Calculations on a Pt2Ru3Ta3(1 1 1) slab (space group Pmmm, no. 47) with r2SCAN yield a surface energy per unit area of 2.64 J/m². Calculations on Mg3TeSe2 (space group Cc, no. 9) with r2SCAN+rVV10 yield a bulk elastic modulus of 46 GPa. Calculations on CrAl6Ca4O16 (space group I-4, no. 82) with HSE06 yield a computed band-gap energy of 4.26 eV. Calculations on ordered Mg1.5Zn0.5Au3 (space group P21/m, no. 11) with r2SCAN yield a G of 27 GPa and a modulus of elasticity of 76 GPa. With RPBE, we obtain for a pyrochlore Mo2Gd2O7(1 1 1) slab a ΔE_O (RPBE) of -0.05 eV, a ΔE_N (RPBE) of 0.54 eV and a nitrogen adsorption energy minus oxygen adsorption energy calculated with the RPBE functional of 0.59 eV. Calculations on Ti2NaCl6 (space group P-31m, no. 162) with r2SCAN (remark: the magnetic order is undecided) yield a highest magnetic moment on any atom of 1.17 Bohr magnetons and a μ0M of 0.16 T. Calculations on Y6RuZn5 (space group Cmmm) with r2SCAN yield a volume per atom of 22.0 Å^3/atom. Calculations on a neutral Sb vacancy in CuSbS3 (space group P21/c) with r2SCAN+rVV10 (remark: unsure) yield a change in total cell magnetization due to one vacancy of 0.00 Bohr magnetons. With r2SCAN, we obtain for half-Heusler NiMgSb a net magnetization of 0.00 μ_B/atom. With r2SCAN, we obtain for VTa4Si3 (space group I4/mcm, no. 140) a volume per atom of 15.1 Å^3/atom. With RPBE, we obtain for the (11-21) surface of ThRhSn (space group P-62m) a ΔE_H (RPBE) of -0.51 eV, a CO adsorption energy (RPBE) of -1.379 eV and a H adsorption energy minus CO adsorption energy (RPBE) of 0.87 eV. With r2SCAN+rVV10, we obtain for Zr2Te3 (space group C2/m) a G of 35 GPa and a modulus of elasticity of 86 GPa. Calculations on TiCa15Sr8Sb16 (space group Cm, no. 8) with HSEsol yield a net magnetization of 0.05 μ_B/atom. With PBEsol, we obtain for ordered TiGe0.5Si1.5 (space group Pmmn, no. 59) a formation energy from the elements of -0.62 eV per atom. With r2SCAN+rVV10, we obtain for AlLa3O (space group Pm-3m, no. 221) a surface energy for the energetically favored orientation and termination of 1.02 J/m² and a work function ϕ of the energetically favoured termination of the easiest-to-form crystal face of 2.55 eV. Calculations on CaMg2Sb2 (space group P-3m1) with r2SCANh yield a net magnetization of 0.00 μ_B/atom. Calculations on Ni6Si2B (space group P-62m, no. 189) with r2SCAN yield a volume per atom of 10.0 Å^3/atom. In experiments on it, the volume is 10.38 Å³/atom (diffraction). Calculations on ordered MgZr1.5Ti0.5C (space group R3m, no. 160) with r2SCAN yield a bulk elastic modulus of 93 GPa. With RPBE, we obtain for the (001) surface of LaSbTe (space group P4/nmm) a ΔE_N (RPBE) of 2.00 eV. With GW (G₀W₀@r2SCAN), we obtain for SiAs4Se8 (space group P1, no. 1) (start: r²SCAN) a computed band-gap energy of 1.50 eV. Calculations on rock-salt barium oxide with HSE06 yield a computed minimum direct band gap of 3.32 eV. As measured, it has a smallest direct gap of 3.98 eV (NaCl type, single crystal, 2 K, direct gap at X point). With a fit to the RPA's screening (on r2SCAN's bands), we obtain for Ag(C5H5N)(SCN) (space group P212121, no. 19) an inverse screening length of 1.26 Å⁻¹. With r2SCAN+U+rVV10, we obtain for CaFe2O4 (space group Pnma) a ρ of 4.84 g/cc and a formation energy ΔEcp relative to the most competing phases of -18 meV atom⁻¹. In experiments on CaFe2O4 (Pnma), the density is 4.81 g/cm³. With r2SCAN, we obtain for Sn2Th3N2 (space group C2/m, no. 12) a formation energy from the elements of -1.34 eV per atom. Calculations on germanium on the nitrogen site (Ge_N) in c-boron nitride with the study of a defect (r2SCAN, against HSE06's band edges, with one trapped carrier's self-interaction removed) yield a formation energy of the defect with the Fermi level at mid-gap, under growth conditions that favour it of 11.01 eV. With r2SCAN, we obtain for chromium diphosphide (space group C2/m, no. 12) a ρ of 5.03 g/cc, a formation energy ΔEcp relative to the most competing phases of 82 meV atom⁻¹, a crystal binding energy relative to isolated atoms of 3.77 eV per atom and a total density of states (TDOS) at EF of 0.20 per eV per atom. With r2SCAN, we obtain for Nb2Zr6O17 (space group C2, no. 5) a volume per atom of 10.8 Å^3/atom. With r2SCAN, we obtain for a neutral hafnium vacancy defect (Vac_Hf) in Sn2Rh2Hf (space group Pmmn, no. 59) a change in total cell magnetization due to one vacancy of 0.87 Bohr magnetons. Calculations on a NiYGe(1 0 1) slab (space group Pnma, no. 62) with r2SCAN (remark: on (101), next to Ni and Y) yield a r2SCAN E_act for H2_ads dissociation of 0.06 eV, a r2SCAN final-state (FS) energy of H2 split into neighbouring adsorbates of -1.13 eV and a r2SCAN TS energy for H2 dissociation relative to the gas-phase molecule and clean surface of -0.11 eV. Calculations on α-potassium nitrate (space group Pnma, no. 62) with HSE06 yield a computed minimum direct band gap of 4.96 eV. Calculations on NbWO5 (space group P-1) with r2SCAN yield a volume per atom of 12.3 Å^3/atom. Calculations on the (001) surface of Ruddlesden-Popper Ba2ZrO4 (space group I4/mmm) with the study of adsorption in HSE06+D4 (starting from r2SCAN's structures) yield an adsorption energy ΔE_F calculated with HSE06+D4 of 0.743 eV.